{"compound": "LiAl₃SiSb₂", "space_group": "#156", "system": "carriers: holes", "method": "full matrix elements in PBEsol, on HSE06's bands", "μ_p (full-matrix-element calculation) [cm²/Vs]": 620}
{"compound": "CuMg2ScTe4", "space_group": "I-42m", "method": "r²SCAN+rVV10", "ΔH_f [eV/atom]": -0.86}
{"compound": "Ba3SiO5", "space_group": "I4/mcm", "system": "temperature: 300", "method": "Boltzmann equation in PET-MAD, on a structure that the potential relaxed and DFT didn't", "isotropic average of the lattice thermal conductivity κ_l at 300 K from MLP-based BTE calculations [W m⁻¹ K⁻¹]": 1.92, "highest principal lattice thermal conductivity at 300 K from the Peierls–Boltzmann equation with a machine-learned force field [W m⁻¹ K⁻¹]": 2.03, "lattice thermal conductivity along the least conductive direction at 300 K (BTE, machine-learned potential) [W m⁻¹ K⁻¹]": 1.71, "MLIP-based Boltzmann-transport lattice thermal conductivity anisotropy (highest/lowest direction) at 300 K": 1.18, "average lattice thermal conductivity without isotope scattering at 300 K from the Boltzmann transport equation with a machine-learned interatomic potential [W m⁻¹ K⁻¹]": 1.93, "mean relative phonon linewidth at 300 K (BTE, machine-learning potential) [%]": 4.56}
{"compound": "Re₉Ir", "space_group": "#38", "method": "r²SCAN", "bulk modulus B_0 [GPa]": 393}
{"compound": "Nb₂V₄O₉", "space_group": "#165", "method": "r²SCAN+U", "calculated Kane energy at the minimum direct band gap [eV]": 0.22, "calculated energy of the absorption threshold above the fundamental gap [eV]": 0.03, "birefringence at 589 nm": 0.341, "refractive index at 589 nm": 1.91}
{"compound": "orthorhombic PdS₂", "space_group": "#61", "method": "rev-vdW-DF2", "mean atomic volume [Å³/atom]": 19.1, "experiment": "volume = 18.99 Å³/atom (diffraction)"}
{"compound": "Mo6RuGe", "space_group": "Pm-3", "method": "r²SCAN", "remark": "the magnetic order is undecided", "total magnetic moment per atom [Bohr magnetons per atom]": 0.05}
{"compound": "ScCo2Si2", "space_group": "I4/mmm", "system": "(103) surface, no spin", "method": "GGA-PBEsol", "surface energy [J/m^2]": 2.14}
{"compound": "CsHg₂AlTe₄", "space_group": "#152", "system": "temperature: 300", "method": "Boltzmann equation in r²SCAN", "r2SCAN BTE lattice thermal conductivity at 300 K, averaged over x, y and z [W m⁻¹ K⁻¹]": 0.35, "lattice thermal conductivity along the least conductive direction at 300 K (BTE, r2SCAN) [W m⁻¹ K⁻¹]": 0.18, "lattice thermal conductivity anisotropy ratio κ_max/κ_min at 300 K (BTE, r2SCAN)": 2.37, "mean fractional phonon linewidth ⟨Γ/ω⟩ at T = 300 K from r²SCAN [%]": 3.6, "r2SCAN coherence fraction κ_C/(κ_P + κ_C) at 300 K [%]": 32}
{"compound": "PrOs4Si2", "space_group": "Cmmm", "method": "r²SCAN, with independent particles", "k_film(193 nm)": 2.28, "193 nm refractive index (RI) of the film": 1.82, "thickness for OD 3 at 193 nm [nm]": 47}
{"compound": "CaTiO₃", "space_group": "#57", "method": "r²SCANh", "ΔH_f [eV/atom]": -3.47, "experiment": "CaTiO3 (Pnma): formation enthalpy = -1660.6 kJ/mol (298 K)"}
{"compound": "(113) YZrPd₆ surface", "space_group": "#123", "method": "r²SCAN", "surface energy [J/m^2]": 1.80}
{"compound": "LaScP2O2N4", "space_group": "C2/c", "method": "r²SCAN", "dω/dP of the highest-frequency Γ-point mode [cm⁻¹ per GPa]": 5.88, "Gruneisen parameter of the highest-frequency Gamma-point phonon": 0.87, "pressure coefficient of the highest-frequency Raman mode [cm⁻¹ per GPa]": 5.88, "γ_min for Γ-point modes with ω > 50 cm⁻¹": -1.09, "hydrostatic bulk modulus [GPa]": 164, "maximum phonon frequency ω_max at the Gamma point (no NAC) [1/cm]": 1103}
{"compound": "Na4Bi2O", "space_group": "P2/m", "method": "optB88-vdW", "mean atomic volume [Å³/atom]": 23.1}
{"compound": "HfSnO₄", "space_group": "#113", "method": "r²SCAN", "bulk modulus B_0 [GPa]": 217}
{"compound": "ZrNb₂WO₄(AsO₄)₄", "space_group": "#79", "method": "r²SCAN+rVV10", "ΔH_f [eV/atom]": -2.14}
{"compound": "Ba₄Zn₄Sn₁₈Ge", "space_group": "#217", "method": "r²SCAN", "ΔH_f [eV/atom]": -0.33}
{"compound": "Cs4HgCdSn2", "space_group": "Pmma", "method": "r²SCAN+rVV10", "bulk modulus B_0 [GPa]": 13}
{"compound": "In3AlP4", "space_group": "P-43m", "method": "G0W0@r²SCAN, with spin-orbit coupling where it matters, at 300 K", "DOS mass of holes m_dh from G0W0 quasiparticle bands [m_e]": 1.31}
{"compound": "Hf6O", "space_group": "R-3", "method": "the bands' velocities (r²SCAN, with PBEsol's spin-orbit correction)", "ħω_p (r2SCAN, incl. any SOC correction) [eV]": 2.02}
{"compound": "Mg24Bi8N7", "space_group": "Pm-3m", "method": "r²SCAN", "calculated bandgap energy [eV]": 0.00}
{"compound": "Mg₃ScTi₁₅N₂₀", "space_group": "#160", "method": "r²SCAN", "modulus of elasticity in shear [GPa]": 199, "tensile modulus [GPa]": 476}
{"compound": "AgAuPa₂N₄", "space_group": "#166", "method": "HSE", "calculated bandgap energy [eV]": 2.75}
{"compound": "ScHfC₂", "space_group": "#166", "method": "r²SCAN", "bulk modulus B_0 [GPa]": 197}